YCuSi [P4/nmm] was studied in DFT (PBEsol), where its mean density of states in a window of roughly ±0.2 eV centred on E_F equals 0.391 states/eV per atom, its G_H equals 62.76 GPa, its Young's modulus (Voigt–Reuss–Hill average) equals 156.5 GPa, its C11 equals 183.4 GPa, its C12 equals 45.09 GPa and its C13 equals 75.28 GPa. LiYSeTe [P3m1] (on the lattice of LiScSeTe) was studied in r2SCAN meta-GGA, where its mean nearest-neighbour distance equals 2.568 Å and its Y-site bond length averaged over the 6 nearest neighbours equals 2.918 Å. Within DFT (PBEsol), Ag2Pd3Zn [No. 123] is found to have an enthalpy of formation of -0.24 eV/atom. Within HSE06 hybrid DFT, Zn2HgSbI3 [Pm] is found to have a computed band gap E_g of 1.12 eV. ScAgTe2 [No. 164] was studied in HSE06 hybrid DFT, where its computed band gap E_g equals 0.91 eV. CuSnBi [No. 216] (at p = 1.5 GPa) was studied in r2SCAN meta-GGA (remark: without LO-TO splitting), where its highest Γ-point phonon frequency equals 112 1/cm. Ru4PtNi [No. 65] was studied in r2SCAN meta-GGA, where its average volume per atom equals 13.4 A^3/atom. Within WC, Pb2SnMgSe4 [No. 6] is found to have a CBM effective mass of 0.44 m0. AlGa11 [No. 8] was studied in DFT (PBEsol) (remark: doubtful: the cell and its end members may not have kept one structure), where its ΔE_mix vs. R-3m Ga and R-3m Al equals -2.421 meV per atom. HfZrIr4Ga2 [No. 65] was studied in DFT (PBEsol), where its polycrystalline longitudinal sound velocity equals 4.737 km/s, its aggregate shear-wave velocity V_S equals 2.385 km/s and its θ_D^el equals 319.6 K. MnFe2Ni [I4/mmm] (+2% biaxial strain in the (001) plane, other dimensions held) was studied in MEAM (force field) (remark: without LO-TO splitting), where its highest Γ-point phonon frequency equals 223 1/cm. Within r2SCAN meta-GGA, Rh2CuSi [No. 123] is found to have an enthalpy of formation of -0.53 eV/atom. Within r2SCAN+D3(BJ), VSTe [P3m1] is found to have a bulk modulus K of 30 GPa. Within DFT (PBEsol), KIrS2 [P-3m1] is found to have a C13 of 39.56 GPa, a C33 of 112.3 GPa, a C44 of 31.36 GPa, a Hill-averaged Poisson ratio of 0.273, a polycrystalline longitudinal sound velocity of 4.654 km/s and an aggregate shear-wave velocity V_S of 2.599 km/s. Measurements on Cs2O (R-3m) find a volume of 33.10 Å³/atom (diffraction). Cs2O [No. 164] was studied in rev-vdW-DF2, where its average volume per atom equals 33.6 A^3/atom. Within HSE06 hybrid DFT, CdPbGeO4 [No. 26] is found to have a lowest zone-centre optic mode frequency (negative when imaginary) of 61.89 1/cm. ScAsO3 [R3m] was studied in HSE06 hybrid DFT, where its computed band gap E_g equals 5.68 eV. Within r2SCAN meta-GGA, TiRhPtAu [No. 47] is found to have an enthalpy of formation of -0.66 eV/atom. Within DFT-LDA, NbRhGe [No. 216] is found to have a CBM effective mass of 0.18 m0. ordered Hg0.25Cd0.75Te [No. 25] was studied in optB88-vdW (remark: doubtful: it includes the strain energy of another functional's geometry), where its enthalpy of formation equals -0.32 eV/atom. Within SevenNet-0 (machine-learned potential), RhPdAg4 [No. 47] is found to have an enthalpy of formation of 0.10 eV/atom. Within DFT-LDA, IrPt [No. 123] (remark: doubtful) is found to have an avg. Fermi velocity v_F of 4.202 10⁵ m/s. Within MS1, RuCu2 [No. 71] is found to have an average volume per atom of 12.2 A^3/atom. TaWSe3Te [P3m1] (-1.5% biaxial strain in the (0001) plane) was studied in TASK, where its mean density of states in a window of roughly ±0.2 eV centred on E_F equals 0.489 states/eV per atom. ordered Rb0.5K0.5O [No. 15] was studied in DFT-LDA (remark: doubtful), where its hole effective mass m_h* harmonically averaged over directions equals 4.121 m0. Within r2SCAN meta-GGA, TiPtAuAg [I-4m2] is found to have a lowest zone-centre optic mode frequency (negative when imaginary) of 88.64 1/cm. When MoRh2 (ε, hexagonal, P63/mmc) is measured, the band gap is 0 eV (a metal, no gap). Within HISS, MoRh2 [No. 63] is found to have a computed band gap E_g of 0.00 eV. Within HSE06 hybrid DFT, Rb2PbCd2Te4 [No. 12] is found to have an average volume per atom of 37.7 A^3/atom. Within HISS, MgCd2Hg2Se5 [No. 119] (-3.6% [110] uniaxial strain) is found to have a computed band gap E_g of 1.22 eV. NiAs-type ScTe [No. 194] was studied in HSE06 hybrid DFT, where its lowest zone-centre optic mode frequency (negative when imaginary) equals 121.6 1/cm. Within r2SCAN+rVV10, MgCd2F6 [P-31m] is found to have a hole effective mass m_h* harmonically averaged over directions of 1.826 m0. HfSn2S6 [No. 148] was studied in PET-OMAD-S+D3(BJ) (machine-learned potential), where its lowest zone-centre optic mode frequency (negative when imaginary) equals 52.51 1/cm.